[PBE0] titanium orthosilicate in Cmmm, no. 65, 5 GPa: computed band gap = 3.44 eV
[DFT (PBEsol)] Zr2AlN in R3m, no. 160, fixed Zr2GaN cell: computed band gap = 0.00 eV
[r2SCAN-L] AuSn in P21/m, no. 11: computed band gap = 0.00 eV; vs lab value: AuSn (B8_1, P63/mmc): band gap 0 eV (a metal, no gap)
[rMS-RPBEl] LaInSe2 in P21, no. 4: computed band gap = 0.27 eV
[HSE06 hybrid DFT] SnSi5 in Imm2, no. 44, under uniaxial strain of -1.5% in the [001] direction: computed band gap = 0.79 eV
[HSE06 hybrid DFT] AlPt in P4/mmm, no. 123: computed band gap = 0.00 eV; vs lab value: AlPt (P213): band gap 0 eV (a metal, no gap)
[mBEEF] indium phosphide in P63/mmc, no. 194, 2 GPa: computed band gap = 0.00 eV; vs lab value: InP (phase not stated) at ambient pressure: band gap 1.42 eV (direct, at low temperature)
[HSE06 hybrid DFT] Zr2WSi6 in C222, no. 21: computed band gap = 0.00 eV
[HLE16] cristobalite-type boron arsenate, (110) in-plane biaxial strain of -1.2%: computed band gap = 5.14 eV
[HSE06 hybrid DFT] In2SiS in I-42d, no. 122: computed band gap = 1.25 eV
[RS-DDH] SiGe2S6 in Fdd2, no. 43: computed band gap = 4.05 eV
[PBEsol+DMFT] nickel monoaluminide in P63/mmc, no. 194: computed band gap = 0.00 eV; vs lab value: NiAl (CsCl structure, Pm-3m): band gap 0 eV (metallic, no gap)
[PBE0-1/3] GaAl2As3 in P3m1, no. 156, (10-10)-plane biaxial strain: +2%, cell clamped out of plane: computed band gap = 2.92 eV
[DFT-LDA] MgCd3SeTe3 in P3m1, +1.5% uniaxial strain along [11-20]: computed band gap = 0.56 eV
[DD-r2SCANH] Cd3S2Te in Imm2, no. 44: computed band gap = 1.59 eV
[HSE06 hybrid DFT] FrAgS in Cmcm, no. 63: computed band gap = 2.65 eV
[WC] Hf4ZnSnO2 in P-6m2, no. 187: computed band gap = 0.00 eV
[HSE06 hybrid DFT] Ta2CrTiMn2 in C2/m, no. 12, fixed Ta2CrMn2Co cell: computed band gap = 0.00 eV
[rev-vdW-DF2] BaCdAsH in P4/nmm, no. 129, fixed BaMgAsH cell: computed band gap = 0.78 eV
[HSE06 hybrid DFT] VPdAl2 in P4/mmm, no. 123: computed band gap = 0.00 eV
[LAK] HfRu2Sb2 in I4/mmm, no. 139: computed band gap = 0.00 eV
[MS1] cesium zirconium chloride in P-3m1, no. 164, under uniaxial strain of +1.5% in the [1-100] direction: computed band gap = 4.16 eV; vs lab value: Cs2ZrCl6 (Fm-3m): optical gap 4.77 eV (nanostructure, UV-visible absorption onset)
[HSE06 hybrid DFT] ZnHg2SSe2 in Cmc21, no. 36: computed band gap = 0.82 eV
[GW (G₀W₀@r2SCAN)] MgAg2GeSe4 in I-42m, no. 121: computed band gap = 1.27 eV